| Compound | Space group | System | Theory | Remark | Theoretical band gap [eV] | observed |
|---|---|---|---|---|---|---|
| ZnAg2SiS4 | Pmn21 | - | B3LYP | - | 2.87 | ZnAg2SiS4 (Pc): optical gap = 3.28 eV |
| ScGaAl2N4 | P3m1 | -1% uniaxial strain parallel to [0001] | LDA | - | 2.94 | - |
| CdBi2HfO6 | R3 | - | HSE06 | - | 4.22 | - |
| Ca2BiBr | R-3m | -1% uniaxial strain parallel to [0001] | r2SCAN | - | 1.06 | - |
| GeC | P-6m2 | -3% biaxial strain in the (0001) plane | HSE06 | - | 1.04 | - |
| AuGa | P63/mmc | in the unit cell of AuSn | HSE06 | - | 0.00 | unstrained AuGa (Pnma): band gap = 0 eV (a metal, no gap) |
| Sn2TaNbO7 | Cm | +2% uniaxial strain parallel to [001] | revTPSS | - | 1.71 | - |
| ordered PbGe0.5Si2.5 | P3m1 | in the unit cell of Sn2GeSi5 | HSE06 | - | 0.00 | - |
| CdMg4SSe4 | I-4m2 | - | evGW@r2SCAN | - | 3.92 | - |
| Hf3ZrS8 | Pm | - | HSE06+D3(BJ) | - | 1.43 | - |
| Fr4ZnSb2 | R-3m | - | HISS+SOC | - | 1.08 | - |
| Ca2TaNO3 | Cmcm | - | GW (G0W0@r2SCAN) | - | 2.16 | - |
| Sc3PdGa2 | P4/mmm | - | HSE06 | - | 0.00 | - |
| Ge4CuSSe4 | R3m | - | r2SCAN | doubtful: it relaxed to a cell whose proportions differ from the given one's by over 8% | 0.00 | - |
| ZrTiMo2Si4 | Pm | - | rev-vdW-DF2 | - | 0.00 | - |
| Ti2TaAl3 | P2/m | - | HSE12+SOC | - | 0.00 | - |
| ordered MgP0.5As1.5 | Cmc21 | - | PBEsol | - | 0.58 | - |
| AgCu3Al2 | P3m1 | - | r2SCAN-L | - | 0.00 | - |
| Mg2ZnBN3 | P63/mmc | - | mTASK | - | 2.07 | - |
| VRh2 | Cmcm | - | HSE06 | - | 0.00 | - |
| LiCa2AsO | P4/mmm | in the unit cell of LiCa2PO | PBEsol | doubtful: the gap is so narrow that the bands may be crossed or inverted | 0.13 | - |
| BaWN3 | C2/m | - | optB86b-vdW | - | 1.16 | - |
| As2SSe2 | R-3m | +1.5% biaxial strain in the (0001) plane | HSE06+D3(BJ) | - | 0.57 | unstrained As2SSe2 (amorphous): optical gap = 1.94 eV |
| AlB2P2Sb | P3m1 | - | r2SCAN | - | 0.58 | - |